DFT results

Task: estimate the r2SCAN result for a two-dimensional structure of FePd2O6 (iron palladium oxide).
Answer: electronic density of states near the Fermi level (within about 0.4 eV) 0.319 states/eV per atom, spin polarization near the Fermi level 91.07 % and largest on-site spin moment 3.445 Bohr magnetons

Q: What does r2SCAN+D3(BJ)-ATM give for a neutral V_Se center (site 2 of 3) in trigonal Hf2TaSe3Te3 [P3m1] (36-atom cell, from the pure elements) (remark: doubtful: it includes the strain energy of another functional's geometry)?
A: The E_form is 4.34 eV.

Task: estimate the HSE06 result for a neutral vanadium-on-Nb antisite in monoclinic NbVC (niobium vanadium carbide) [C2/m] (36-atom cell, from the pure elements) (remark: doubtful: it includes the strain energy of another functional's geometry).
Answer: E_form 0.17 eV

Task: estimate the rVV10 result for Sb2AsSe2 [C2/m].
Answer: formation energy from the elements -0.16 eV/atom

Q: What does MEAM (force field) give for tetragonal Co-Pd compound Co5Pd [P4/mmm]?
A: The average volume per atom is 11.7 Å³/atom.

Q: What does PBEsol+SOC give for a Fe_Be center in B3 beryllium selenide (1 in 27)?
A: The M_tot per cell is 3.999 Bohr magnetons, the largest on-site spin moment is 3.183 Bohr magnetons and the largest orbital moment magnitude on any atom is 0.094 Bohr magnetons.

Task: estimate the optB86b-vdW result for a neutral V_Mg center (next to 5 Al, 5 Mg and 2 Sr) in monoclinic Sr-Mg-Al compound SrMg7Al5 [Cm] (26-atom cell).
Answer: electronic density of states near the Fermi level (within about 0.4 eV) 0.418 states/eV per atom

Q: What does PBEsol give for a two-dimensional structure of SnGeSe4?
A: The computed widest DOS gap near the Fermi level E_F is 0.274 eV and the computed energy separation between the highest filled and lowest empty states is 0.274 eV.

Q: What does MS-B86bl give for triclinic CsRbSe6 (cesium rubidium selenide) [P1] (remark: doubtful: it includes the strain energy of another functional's geometry)?
A: The formation energy from the elements is -0.54 eV/atom.

Q: What does r2SCAN give for a neutral V_Mn center in tetragonal Mn-Pt compound MnPt7 [I4/mmm] (32-atom cell)?
A: The electronic density of states near the Fermi level (within about 0.4 eV) is 1.039 states/eV per atom, the spin polarization near the Fermi level is -0.16 % and the largest on-site spin moment is 4.316 Bohr magnetons.

Q: What does r2SCAN+rVV10 give for Fe substituting for Ti in B2 TiRu [Pm-3m] (1 in 16)?
A: The electronic density of states near the Fermi level (within about 0.4 eV) is 0.264 states/eV per atom, the spin polarization near the Fermi level is 3.70 %, the M_tot per cell is 4.533 Bohr magnetons and the largest on-site spin moment is 3.512 Bohr magnetons.

Task: estimate the r2SCAN result for an Al_Zn center in orthorhombic SrMgZn2F8 (strontium magnesium zinc fluoride) [Cmmm] (1 in 8) (remark: doubtful: a missing or small moment may come from starting with too little spin, or none).
Answer: substitutional energy -2.23 eV

Q: What does PBEsol give for orthorhombic Pt6Ni5P (platinum nickel phosphide) [Immm]?
A: The isotropic aggregate V_P is 4.626 km s⁻¹, the isotropic aggregate V_S is 2.143 km s⁻¹ and the Debye temperature from elastic constants is 306.2 K.

Q: What does PBEsol+SOC give for orthorhombic UPO4Cl(001) [Cmcm] (7.0 Å film)?
A: The ionisation energy is 4.58 eV.

Q: What does BEEF-vdW give for orthorhombic Ni3Sn2Sb (nickel tin antimonide) [Cmcm] (remark: doubtful: it includes the strain energy of another functional's geometry)?
A: The formation energy from the elements is -0.23 eV/atom.

Q: What does HSE06 give for a neutral Al_Pt center (site 2 of 3) in tetragonal Y2Pt4Al3Ge (yttrium platinum aluminum germanide) [P-4m2] (30-atom cell)?
A: The electronic density of states near the Fermi level (within about 0.4 eV) is 0.343 states/eV per atom.

Q: What does PBEsol+DMFT give for hexagonal Zr-Mn-Sn-Pb compound Zr6MnSnPb [P-6]?
A: The maximum PM-phase persistent d-shell moment is 0.442 Bohr magnetons, the highest instantaneous on-site magnetic moment of the d electrons is 2.056 Bohr magnetons and the quasiparticle mass enhancement 1/Z is 1.089.

Task: estimate the PET-OMat-S (machine-learned potential) result for LaY2Ag6Al6 [Fmmm].
Answer: B_0 80 GPa

Q: What does HSE06+D3(BJ) give for a neutral V_Se center in monoclinic Sb2S2Se [C2/m] (30-atom cell)?
A: The computed widest DOS gap near the Fermi level E_F is 0.853 eV and the computed energy separation between the highest filled and lowest empty states is 0.853 eV.
Measurements on Sb2S2Se (alloy, Pnma) find a band gap of 1.42 eV (film, optical transmission).

Task: estimate the PET-OMat-S (machine-learned potential) result for a neutral Bi-on-Ag antisite in Pd5Ag2Bi [C2/m] (32-atom cell, from the pure elements).
Answer: E_form -0.50 eV

Task: estimate the HSE06 result for a (100) film of CaCuP2 (about 10 Å thick (on the ordered crystal's own axes), with Y for the outermost Ca).
Answer: spin polarization near the Fermi level 19.51 % and largest on-site spin moment 0.031 Bohr magnetons

Q: What does PBEsol give for a Sc_Sn center in tetragonal CdGa2SnAs4 (cadmium gallium tin arsenide) [I-42m] (1 in 5) (remark: doubtful)?
A: The substitutional energy is -0.72 eV.

Q: What does r2SCAN give for the (101) surface of Ta4VMo [P4/mmm] (12.1 Å film)?
A: The work function Φ is 3.76 eV.

Q: What does CAM-B3LYP give for a neutral V_P center in orthorhombic GaAl3N3P [Amm2] (64-atom cell)?
A: The computed widest DOS gap near the Fermi level E_F is 2.995 eV, the computed energy separation between the highest filled and lowest empty states is 2.995 eV, the M_tot per cell is 1 Bohr magnetons and the largest on-site spin moment is 0.042 Bohr magnetons.

Task: estimate the BEEF-vdW result for LaCo2Zn5 [Immm].
Answer: electronic density of states near the Fermi level (within about 0.2 eV) 0.583 states/eV per atom

Q: What does PBEsol give for the (010) surface plane of monoclinic Cs2CaCd2S4 (cesium calcium cadmium sulfide) [C2/m] (4.2 Å film)?
A: The ionisation energy is 4.40 eV.

Q: What does r2SCAN give for cubic Fe3NiN (iron nickel nitride) [Pm-3m]?
A: The electronic density of states near the Fermi level (within about 0.4 eV) is 0.741 states/eV per atom, the spin polarization near the Fermi level is -76.98 %, the isotropic shear modulus μ (Hill approximation) is 53.86 GPa, the VRH Young's modulus is 148.5 GPa, the elastic constant C11 is 308.8 GPa and the elastic constant C12 is 152.3 GPa.

Q: What does HSE06 give for the (110) surface of V2RhPd2 [I4/mmm] (7.6 Å film)?
A: The electronic density of states near the Fermi level (within about 0.2 eV) is 0.614 states/eV per atom.

Q: What does vdW-DF3-opt1 give for orthorhombic In-Ga-Bi compound In8GaBi2 [Immm]?
A: The electronic density of states near the Fermi level (within about 0.4 eV) is 0.463 states/eV per atom.

Task: estimate the r2SCAN result for a neutral N interstitial in PdCuIn4 [I422] (24-atom cell).
Answer: largest atomic shift in the host crystal 0.188 Å

Task: estimate the LDA result for a neutral Se vacancy in YInSe3 [R-3] (30-atom cell, from the pure elements) (remark: doubtful: it includes the strain energy of another functional's geometry).
Answer: E_form 2.33 eV

Task: estimate the TM result for a Zr_Cd center in stannite-type Cu2CdSnTe4 (1 in 4) (remark: doubtful: it includes the strain energy of another functional's geometry).
Answer: substitutional energy -0.14 eV